compound; symmetry; case; method; remark; V/N [Å3/atom]; measured
BaSnHf2O6; P4/mmm; -; PBE; -; 14.6; -
Cd5Hg2SeTe6; Imm2, no. 44; -; Stillinger-Weber (force field); -; 32.9; -
Ni2AgCuAl2; Amm2, no. 38; (001) plane strained biaxially by +2.4%; EAM (force field); doubtful: it relaxed to a cell whose proportions differ from the given one's by over 8%; 17.0; -
AuCu2Sn; Amm2, no. 38; (001) plane strained biaxially by +1%; PET-OMat-S (machine-learned potential); -; 16.5; -
Ba2SrTi3O9; Cmmm, no. 65; -0.8% [100] uniaxial strain; PBEsol; -; 12.3; -
MgZn5S6; Cm, no. 8; pressure: 2 GPa; PBE; -; 20.1; -
Zn7S4Se3; R3m, no. 160; ordered R3m structure with 43% unlike-atom pairs; LDA; -; 20.0; -
manganese gallium nitride (Mn3GaN); Pm-3m, no. 221; (001) plane strained biaxially by +1.6%; PET-OMat-S (machine-learned potential); -; 11.0; unstrained Mn3GaN (Pm-3m): volume = 11.85 Å³/atom (diffraction)
Mn6TaPtN2; P4/mmm, no. 123; -; PET-OMat-S (machine-learned potential); -; 11.4; -
TlAlSb2; P-4m2, no. 115; -; MACE-MPA-0+D3(BJ) (machine-learned potential); -; 32.6; -
GaB5N5P; P3m1, no. 156; -; PBE+D3(BJ); -; 9.3; -
PbSn4SeTe4; I4/mmm, no. 139; (001) plane strained biaxially by +2%; LDA; -; 31.0; -
HgPbSTe; R3m, no. 160; -; MACE-MPA-0 (machine-learned potential); doubtful: it relaxed to a cell whose proportions differ from the given one's by over 8%; 35.8; -
L12 YPt3; Pm-3m; -; PBE; -; 17.5; volume = 16.84 Å³/atom (diffraction)
strontium subnitride (Sr2N); R-3m, no. 166; -0.5% [0001] uniaxial strain; PBEsol; doubtful: the cell may not be fully relaxed; 28.6; -
Nd2PdO4; I4/mmm, no. 139; -; PBE; -; 14.4; -
Al3P2As; P3m1; -0.8% biaxial strain in the (0001) plane; PBEsol; -; 21.0; -
Zr2N2O; I4/mmm, no. 139; pressure: 3 GPa; LDA; -; 16.9; -
zinc telluride (ZnTe); P6422, no. 181; (0001) plane strained biaxially by +0.75%; r²SCAN; -; 25.9; unstrained ZnTe (F-43m): volume = 28.22 Å³/atom (diffraction)
Ni2InSb; Pmn21, no. 31; -3% [010] uniaxial strain; PBEsol; -; 16.2; -
RuNi2Sn; Fm-3m, no. 225; -; MACE-MPA-0 (machine-learned potential); -; 13.9; -
In4Ga2As3Sb3; Amm2; -; MACE-MPA-0 (machine-learned potential); -; 25.4; -
scandium(III) oxide (Sc2O3); P-3m1, no. 164; -; LDA+U; -; 10.5; Sc2O3 (Ia-3): volume = 11.80 Å³/atom (diffraction)
NiFe; Pm-3m, no. 221; pressure: 7.5 GPa; PBE; -; 11.2; NiFe (P4/mmm) at ambient pressure: volume = 11.49 Å³/atom (diffraction)
HfNbO4; Pmmn; at 8 GPa; MACE-MPA-0 (machine-learned potential); -; 10.7; -
Cs2AgYCl6; Fm-3m; +1.5% uniaxial strain along [001]; PET-MAD-S 1.6 (machine-learned potential); -; 31.1; -
Sn2GeSi3Sb8; Pm, no. 6; -; PBEsol; -; 30.3; -
NaYIr5Ag5; Cmm2; -; MACE-MPA-0 (machine-learned potential); -; 19.3; -
RuCu3; P4/mmm, no. 123; -; LDA; -; 11.6; -
Cd2MgZnTe4; Fmm2, no. 42; -; PBE; -; 34.0; -
Hf2Zr3C5; R-3m, no. 166; -0.5% [1-100] uniaxial strain; PET-OMAD-S (machine-learned potential); -; 12.5; -
CdZn2SSe2; Cm, no. 8; +1% [100] uniaxial strain; PBEsol; -; 23.5; -